Computed values

When cubic copper beryllium silicide (Cu12Be3Si4) (space group I-43d, #220) is calculated with r2SCAN meta-GGA, the volume is 11.2 Å³/atom.

When MoTe3O9 (space group P31c) is calculated with r2SCAN+rVV10, the volume is 14.2 Å³/atom.

We ran r2SCAN meta-GGA on triclinic ordered Hg0.5Cd0.5I2 (space group P-1, #2) and found that its volume is 40.1 Å³/atom.

When monoclinic lithium iron gold oxide (Li2FeAuO4) (space group P2/m, #10) is calculated with r2SCAN+U, the volume is 10.5 Å³/atom.

When cubic magnesium scandium oxide (MgSc2O4) (space group Fd-3m, #227) is calculated with r2SCAN meta-GGA, the volume is 11.9 Å³/atom.

When monoclinic cobalt iron gold oxide (CoFeAu2O4) (space group P2/m, #10) is calculated with r2SCAN+U, the volume is 11.7 Å³/atom.

We ran r2SCAN meta-GGA on orthorhombic calcium nickel cobalt oxide (CaNiCo2O6) (space group Cmcm, #63) and found that its volume is 11.0 Å³/atom.

Experimentally, CuCrS2 (R3m) has a volume of 16.35 Å³/atom (300 K, diffraction). We ran r2SCAN+rVV10 on monoclinic copper chromium sulfide (CuCrS2) (space group P2_1/m, #11) and found that its volume is 16.1 Å³/atom.

We ran r2SCAN meta-GGA on hexagonal technetium osmium carbide (Tc2Os2C) (space group P6_3/mmc, #194) and found that its volume is 12.4 Å³/atom.

We ran r2SCAN+rVV10 on tetragonal Pr2O2S (space group I4/mmm, #139) and found that its volume is 19.1 Å³/atom.

When trigonal magnesium aluminum tantalum oxide (Mg2Al2Ta2O9) (space group P-3c1, #165) is calculated with r2SCAN meta-GGA, the volume is 10.0 Å³/atom.

We ran r2SCAN+rVV10 on monoclinic potassium bismuth oxide (K15Bi17O32) (space group C2, #5) and found that its volume is 18.5 Å³/atom.